crystal & space group & system & method & remark & theoretical band gap [eV] & expt. \\
\hline
H2 Sr2 Te1 & C2/m & - & HSE & - & 2.36 & - \\
Au1 Zr3(1 1 0) surface & P4/mmm & film 11.3 angstroms in thickness & HSE & - & 0.00 & bulk Au1 Zr3 (Pm-3n): band gap 0 eV (a metal, no gap) \\
Cu8 Sn1 & I4/mmm & - & GGA-PBEsol & - & 0.00 & - \\
As2 Bi1 In4 N1 & Cm & - & BEEF-vdW & - & 0.00 & - \\
fcc NpH2(1 1 1) surface & - & film 8.9 angstroms in thickness & PBEsol+SOC & not the ground state & 0.00 & - \\
AgIBr2 & C2/m & - & sX-LDA & - & 1.08 & - \\
Ag1 Bi2 F1 S3(0 1 0) surface & P2_1/m & film 5.9 angstroms in thickness & HSE & - & 1.63 & - \\
Al2 As1 Ga2 In2 Sb5 & P1 & - & r2SCANh & - & 1.03 & - \\
Au4 Nb1 & I4/m & - & HSE & - & 0.00 & - \\
In1 Sn2 & - & (001)-oriented slab, thickness ≈ 7 Å, Si substituted for the outermost Sn & PBEsol+SOC & - & 0.00 & - \\
Ga2 Ge4 La3 & - & (001)-oriented slab, ~8 Å thick, indexed on the ordered crystal's axes, outermost Ga replaced by In & HISS+SOC & - & 0.00 & - \\
cubic BaTiO3 & Pm-3m & - & GGA-PBEsol & - & 1.82 & band gap 3.41 eV (thermal gap from high-temperature equilibrium conductivity (above 600 C), conductivity minimum vs PO2) \\
Ba2SrFe2PbO9 & P-3m1 & - & GGA-PBEsol & - & 0.00 & - \\
Fe2 Mn2 Ni1 Pd1 & Amm2 & - & r²SCAN & - & 0.00 & - \\
Ba3 Cu2 O6 & I4/mmm & - & r²SCAN & - & 0.00 & - \\
Ir3 Pt1(11-20) surface & R-3m & film 5.5 angstroms in thickness & HSE03 & - & 0.00 & - \\
Al7 Fe9 In5 & P1 & - & HSE & - & 0.00 & - \\
ilmenite-type ZnSnO3 & R-3 & (11-20) surface, 10.6 Å film & HSE & - & 3.10 & bulk ZnSnO3 (R-3): optical gap 3.7 eV (at an unstated temperature, by optical absorption) \\
CsKRhF6 & P3m1 & - & HSE & - & 2.25 & - \\
Mg5Zn4 & I4/mmm & (100) surface, 4.4 Å film & HSEsol & - & 0.00 & - \\
S2 Sc2 Te1(0 1 0) surface & Immm & film 7.6 angstroms in thickness & HISS & - & 2.40 & - \\
Sc5 Se4 Si1(1 0 0) surface & I4/m & film 4.3 angstroms in thickness & HSE & - & 0.00 & - \\
ordered Cd0.5Mg0.125Hg0.125Zn0.25Te & Imm2 & - & HSE & - & 1.49 & - \\
Bi2 Fe1 O6 Sn1(0 1 0) surface & P2_1/c & film 12.0 angstroms in thickness & PBEsol+DMFT & - & 2.27 & - \\